First-principles data

Calculations on NbTa2Mo3 (Cmm2) with SOGGA yield a cell volume per atom of 16.3 A^3/atom. With GGA-PBEsol, we obtain for Al1 Ge1 Ru4 Zn2 (P4/mmm) (remark: without LO-TO splitting) a highest optical phonon frequency at Γ of 319 cm⁻¹. Calculations on eta-Hf3N2 (R-3m) with HSE06+D3(BJ) yield a theoretical energy gap of 0.00 eV. Calculations on Al5 P3 Se3 (Pmm2) with HSE06 yield an enthalpy of formation of -0.85 eV atom⁻¹. Calculations on Mn2 N1 (P63/mmc) (ε_biax = +3.6% in the (0001) plane) with vdW-DF-cx yield a cell volume per atom of 9.0 A^3/atom. With rVV10, we obtain for Se2 Sn1 Zn1 (P63mc) a Hill shear modulus of 13.46 GPa, a modulus of elasticity (Hill average) of 35.85 GPa, a c11 of 63.07 GPa, a c12 of 31.45 GPa and a c13 of 19.18 GPa. Calculations on Al2 As3 B3 Sb2 (Imm2) (under 4 GPa) with MACE-MPA-0 (machine-learned potential) (remark: doubtful: it relaxed to a cell whose proportions differ from the given one's by over 8%) yield a cell volume per atom of 18.2 A^3/atom. With HISS, we obtain for Au3 W2 Zn1 (P4/mmm) a mean density of states in a window of roughly ±0.2 eV centred on EF of 0.475 states/eV per atom. Calculations on Al1 C1 V2 (R-3m) (constrained to the Ti2AlC lattice) with GGA-PBEsol yield a room-temperature resistivity of 46.8 μΩ·cm. Measurements on unstrained Al1 C1 V2 (P63/mmc) find a resistivity of 80 μΩ cm (polycrystal, 295 K, four-probe). Calculations on Ca2 O1 Sn1 Sr1 (P4/mmm) with vdW-DF-cx yield a cell volume per atom of 23.6 A^3/atom. Calculations on Ag1 Au2 Sn1 (P4/mmm) with MACE-MPA-0 (machine-learned potential) yield a bulk modulus K of 83 GPa. With rVV10, we obtain for Sb3 Se2 (I4/mmm) a mass density of 6.227 g/cc, a mean distance to the closest neighbouring atom of 2.987 angstrom, an a of 3.942 angstrom, a unit-cell edge length c of 17.96 angstrom and a first-shell ⟨d⟩ at the Sb site of 3.489 angstrom. Calculations on La3 Mg1 Y2 (P4/mmm) with OFR2 yield an enthalpy of formation of 0.00 eV atom⁻¹. With HSE06, we obtain for Pb2MgSnSe4 (P2/m) a cell volume per atom of 26.6 A^3/atom. Calculations on NaGaGeO4 (I-4) with HSE06 yield an enthalpy of formation of -1.92 eV atom⁻¹. With GGA-PBEsol, we obtain for LuInSb2O8 (Cm) a Debye temperature (elastic) of 333.8 K.